Simulation summary

| crystal | space group | system | observed | method | remark | result |
|---|---|---|---|---|---|---|
| Cu₂CdSnSSe₃ | Cm | - | - | HSE06 hybrid DFT | - | calculated band gap 0.82 eV |
| Ga₂BiSbSe₄Te₂ | Cm | - | - | rVV10 | - | density of states within about 0.2 eV of the Fermi level 0.093 states/eV per atom |
| SrMgZnGa₂ | I4̄m2 | (110) in-plane biaxial strain of +1.5% | - | mBEEF | - | density of states within about 0.2 eV of the Fermi level 0.420 states/eV per atom; energy relative to the unstrained cell 2.825 meV/atom; mean in-plane stress, positive in tension 1.151 GPa |
| Ta₃NbVN₅ | P3m1 | - | - | MACE-MPA-0 (machine-learned potential) | - | shear modulus (Hill average) 119.4 GPa; Young's modulus (Hill average) 319.8 GPa; elastic constant C11 577.9 GPa; elastic constant C12 231.7 GPa; elastic constant C13 175.2 GPa; elastic constant C33 659.8 GPa |
| La₃Zn₂Ga | P4/mmm | - | - | TM | - | density of states within about 0.2 eV of the Fermi level 1.100 states/eV per atom |
| La₂AuZnSi₂ | P6̄m2 | - | - | HSEsol | - | volume 22.5 Å³/atom |
| AlPSe₃ | C2/m | - | - | MACE-MPA-0+D3(BJ) (machine-learned potential) | without LO-TO splitting | highest zone-center phonon 342 cm-1 |
| cubic antiperovskite Rb₃AuO | - | - | volume 33.29 Å³/atom (diffraction) | DFT-LDA | - | volume 30.4 Å³/atom |
| TiNbGaAl | Pmmm | - | - | HSE06 hybrid DFT | - | elastic Debye temperature 454.9 K |
| Li₆S₂Se | I4/mmm | (001) in-plane biaxial strain of -1.5% | - | r2SCAN meta-GGA | - | strain normal to the (001) plane 0.703 % |
| ZrPdSi | Pnma | - | - | HSE06 hybrid DFT | - | calculated band gap 0.00 eV |
| C40 TaGe₂ | - | - | volume 15.79 Å³/atom (diffraction) | DFT (PBEsol) | - | volume 15.8 Å³/atom |
| ordered Mg₀.₅Zn₀.₅S | I4̄2d | ε = +3% along [110], all other strain components zero | - | HISS | without LO-TO splitting | highest zone-center phonon 342 cm-1 |
| PbCdSe₂ | R3m | - | - | vdW-DF2 | - | hole mass (harmonic mean over directions) 0.800 m_e |
| MoAlC | P4/nmm | lattice fixed to that of NbAlC | - | PBEsol+DMFT | - | largest lasting moment of a d shell in the paramagnet 0.096 μB; largest instantaneous moment of a d shell 1.748 μB; mass enhancement of the quasiparticles 1.081 |
| InAl₂PBi₂ | P3m1 | - | - | WC | - | density of states within about 0.2 eV of the Fermi level 0.124 states/eV per atom |
| FeCo₂NiN | P4/mmm | - | - | HSE06 hybrid DFT | without LO-TO splitting | highest zone-center phonon 762 cm-1 |
| Hf2TiSe4Te2 | P3m1 | +2.25% shear strain between [11-20] and [0001] | - | HSE06+D3(BJ) | - | calculated band gap 0.00 eV |
| AgY₂ | P4/mmm | - | - | DFT-LDA | - | volume 24.7 Å³/atom |
| Lu8Si5C | I-4 | on the lattice of Sc8Si5C | - | PET-OMat-S (machine-learned potential) | without LO-TO splitting | highest zone-center phonon 434 cm-1 |
| KSnAs | R3m | - | - | DFT (PBEsol) | - | elastic constant C13 13.08 GPa; elastic constant C33 48.77 GPa; elastic constant C44 15.46 GPa; Poisson's ratio (Hill average) 0.238; longitudinal speed of sound in a polycrystal 3.562 km/s; transverse speed of sound in a polycrystal 2.088 km/s |
| Ti₂ZrS₄Se₂ | P3m1 | (0001) in-plane biaxial strain of -0.5% | - | r2SCAN meta-GGA | doubtful: so small a gap may close between the k-points | calculated band gap 0.02 eV |
| KTlPb2Br6 | R3 | - | - | DFT (PBEsol) | - | bulk modulus 20 GPa |
| MgZrZn | P4/nmm | (001) in-plane biaxial strain of +2.4% | - | HSE12s | without LO-TO splitting | highest zone-center phonon 250 cm-1 |
| ordered AlGe₀.₅Si₀.₅ | Cm | - | - | rSCAN | doubtful | mean Fermi velocity 9.207 10⁵ m/s |
| SiO₂ | I4/m | - | SiO2 (P3121): volume 12.58 Å³/atom (diffraction) | DFT (PBEsol) | - | volume 9.5 Å³/atom |
| Ga5Al3Sb4As4 | Amm2 | -1.5% uniaxial strain along [100] | - | PET-OMat-S (machine-learned potential) | - | volume 26.6 Å³/atom |
| ordered Y₂In₁.₅Ga₀.₅Se | Pm | under uniaxial strain of +1.6% in the [010] direction | - | DFT (PBEsol) | without LO-TO splitting | highest zone-center phonon 229 cm-1 |
| ZnB2GeO6 | R-3 | - | - | TM | doubtful | hole mass (harmonic mean over directions) 1.955 m_e |
| ZnGa₂GeN₄ | I4̄2m | - | - | r2SCAN meta-GGA | - | static dielectric constant 10.0 |
| YInCu₂Te₄ | P2/m | - | - | r2SCAN meta-GGA | - | volume 28.2 Å³/atom |
| K2HfCl2I4 | C2/m | - | - | DFT-LDA | doubtful: it includes the strain energy of another functional's geometry | formation energy -1.71 eV/atom |